DFT results

InSbSe₂Te, two-dimensional (2D) nanosheet by r2SCAN (remark: doubtful) -> electron affinity (EA) 5.05 eV
4H-gallium selenide, two-dimensional (2D) nanosheet, 3L by LDA -> electron affinity (EA) 4.23 eV [experiment: GaSe (phase not stated): electron affinity 3.35 eV]
Zn3SeTe2 in P3m1, (11-20) surface, 4.2 Å film by PBEsol -> electron affinity (EA) 3.10 eV
Ga₂NP(112̄0) in R3m, 7.0 Å thick film by PBEsol -> electron affinity (EA) 4.31 eV
GaInSe₂ in P3̄m1, two-dimensional (2D) nanosheet, 1-layer slab by r2SCAN+D4 (remark: doubtful) -> electron affinity (EA) 4.33 eV
PtS2 in P-3m1, sheet, 3 layers by LDA -> electron affinity (EA) 5.13 eV
Hg2STe in R3m, (11-20) surface, 8.8 Å film by r2SCAN+D4 -> electron affinity (EA) 4.40 eV
zircon-type BNbO₄(110), 4.4 Å thick film by PW91 -> electron affinity (EA) 5.41 eV
BrCaPSr(110) in P4/mmm, 6.1 Å thick film by HSE06 -> electron affinity (EA) 2.19 eV
HZO(100) in Pmmn, 5.4 Å thick film by PBE -> electron affinity (EA) 2.25 eV
aluminum nitride, slab model of the (112̄0) surface, thickness of about 11 Å, with substitution of the outermost Al by In by PBEsol -> electron affinity (EA) 3.88 eV
CGeSi₂(112̄0) in R3m, 3.5 Å thick film by PBE+D3(BJ) -> electron affinity (EA) 4.05 eV
Be₂BiI(112̄0) in P3m1, 6.2 Å thick film by r2SCAN (remark: doubtful: the cells may differ in a second way, such as a distortion that only some of them made, so their differences needn't come from the stated change) -> electron affinity (EA) 3.95 eV
2H-zinc selenide(112̄0), 6.0 Å thick film by WC -> electron affinity (EA) 3.55 eV [experiment: ZnSe (cubic, F-43m): electron affinity 4.09 eV]
barium hexafluorogermanate(112̄0) in R3̄m, 3.7 Å thick film by PBE -> electron affinity (EA) 2.90 eV
orthorhombic GeS in Pnma, sheet, 2 layers by optB88-vdW -> electron affinity (EA) 3.28 eV [experiment: GeS (Pnma): electron affinity 4.11 eV (photoemission ionisation energy minus band gap)]